Computed values

Q: What does r2SCAN+rVV10 give for CaK₂S₅Y₂ in R3m?
A: The net magnetization is 0.00 μB/atom.

Q: What does r2SCAN+rVV10 give for orthorhombic calcium ferrate(IV)?
A: The volume is 10.4 Å³/atom.

Task: estimate the r2SCAN meta-GGA result for As₄CdMg in F222.
Answer: volumetric mass density 4.86 g/cm3, signed distance to the hull of all other phases (positive above) 25 meV atom⁻¹ and cohesive energy per atom 2.66 eV atom⁻¹

Task: estimate the r2SCAN meta-GGA result for Na2IrH7 in Imm2.
Answer: net magnetization 0.00 μB/atom

Q: What does DFT (PBE) give for Ba₂I₅Tl in Cc?
A: The volumetric mass density is 4.11 g/cm3, the signed distance to the hull of all other phases (positive above) is 32 meV atom⁻¹ and the cohesive energy per atom is 3.05 eV atom⁻¹.

Q: What does r2SCAN meta-GGA give for KNbMoO6 in P21/m?
A: The calculated band gap Eg is 2.00 eV.

Q: What does r2SCAN+U give for BiNbO₄ (bismuth niobate) in Pnc2?
A: The formation energy from the elements is -2.37 eV atom⁻¹.

Q: What does r2SCAN+U give for BaNi₂O₆Th in Fm3̄m?
A: The maximum local magnetic moment is 1.20 Bohr magnetons, the net magnetization is 0.20 T, the abs(P(EF)) is 100 % and the energy of the lowest non-ferromagnetic order relative to the ferromagnetic state is 41 meV per magnetic atom.

Task: estimate the r2SCAN meta-GGA result for B₄MnNp in Cmmm.
Answer: volumetric mass density 9.44 g/cm3 and cohesive energy per atom 5.96 eV atom⁻¹

Q: What does r2SCAN meta-GGA give for Fe₄GeMn₂Si in R3̄m?
A: The volumetric mass density is 7.73 g/cm3, the signed distance to the hull of all other phases (positive above) is 110 meV atom⁻¹, the cohesive energy per atom is 4.29 eV atom⁻¹ and the density of states at the Fermi level is 0.53 per eV per atom.

Q: What does r2SCAN+U+rVV10 give for KFeO2 in Pna21?
A: The maximum local magnetic moment is 3.67 Bohr magnetons, the net magnetization is 0.00 T and the energy of the lowest non-ferromagnetic order relative to the ferromagnetic state is -315 meV per magnetic atom.
In experiments on KFeO2 (Pbca), the ordered moment is 3.91 μB (for Fe).

Q: What does r2SCAN+rVV10 give for SnSr₂Te₃ in P3̄m1?
A: The formation energy from the elements is -1.41 eV atom⁻¹.

Task: estimate the r2SCAN+D4 result for Cl₁₃H₃N₂Si₂ in P1.
Answer: volumetric mass density 1.87 g/cm3

Task: estimate the HSE06 hybrid DFT result for Sc₂(SeO₃)₃ (scandium selenite) in P6₃/m.
Answer: volume 16.6 Å³/atom
Measurements on Sc2(SeO3)3 (P63/m) find a volume of 15.68 Å³/atom (diffraction).

Q: What does HSE06 hybrid DFT give for FeOF (iron oxyfluoride) in Cm?
A: The calculated band gap Eg is 3.56 eV.

Q: What does DFT (PBE) give for H₆MgZr₂ in R3̄m?
A: The net magnetization is 0.00 μB/atom.

Task: estimate the r2SCAN+rVV10 result for AuInSe2 in Pccm.
Answer: volume 26.8 Å³/atom

Q: What does r2SCAN meta-GGA give for GdH₃Rh in Pm3̄m?
A: The shear modulus μ is 27 GPa and the Young's modulus (Y) is 76 GPa.

Q: What does DFT (PBE) give for CeIn₂Pt in Cmcm?
A: The calculated band gap Eg is 0.00 eV.

Task: estimate the r2SCAN meta-GGA result for NiPtSe₂ in P4₂/m.
Answer: calculated band gap Eg 0.00 eV

Q: What does r2SCAN meta-GGA give for BaBi₂MgMn in P3̄m1?
A: The formation energy from the elements is -0.65 eV atom⁻¹.

Task: estimate the DFT (PBE) result for Cs2PdP2 in Cmcm.
Answer: volume 33.1 Å³/atom

Task: estimate the r2SCAN+rVV10 result for Bi₂Cl₃GaTe₃ in P3̄ (spin polarization neglected).
Answer: volume 30.4 Å³/atom

Task: estimate the HSE06 with spin-orbit coupling result for Ba2CdWO6 in R-3.
Answer: calculated band gap Eg 4.58 eV

Task: estimate the r2SCAN meta-GGA result for F₄K₅O₂Sc in P3̄m1.
Answer: formation energy from the elements -2.89 eV atom⁻¹

Task: estimate the r2SCAN+U result for CaNiO₂ in Fd3̄m.
Answer: volumetric mass density 4.87 g/cm3 and signed distance to the hull of all other phases (positive above) 65 meV atom⁻¹

Task: estimate the r2SCAN meta-GGA result for AgBiNaO₃ in Pnn2.
Answer: electronic contribution to the dielectric constant from r2SCAN 6.35

Q: What does r2SCAN+rVV10 give for Rb2YBiS4 in P2/m?
A: The net magnetization is 0.00 μB/atom.

Task: estimate the r2SCAN meta-GGA result for F₁₃Fe₂Sc₂ in P4̄.
Answer: calculated band gap Eg 0.85 eV

Task: estimate the r2SCAN+U result for Fe2AuF3 in C2.
Answer: energy of the lowest non-ferromagnetic order relative to the ferromagnetic state -12 meV per magnetic atom

Task: estimate the r2SCAN+rVV10 result for Cu3PS4 in Pmn21.
Answer: volumetric mass density 4.29 g/cm3, signed distance to the hull of all other phases (positive above) -69 meV atom⁻¹ and cohesive energy per atom 3.91 eV atom⁻¹

Task: estimate the vdW-DF-cx result for MgAl₂H₈ (magnesium tetrahydroaluminate) in P2.
Answer: volumetric mass density 1.41 g/cm3 and signed distance to the hull of all other phases (positive above) 18 meV atom⁻¹
In experiments on MgAl2H8 (P-3m1), the density is 1.1 g/cm³.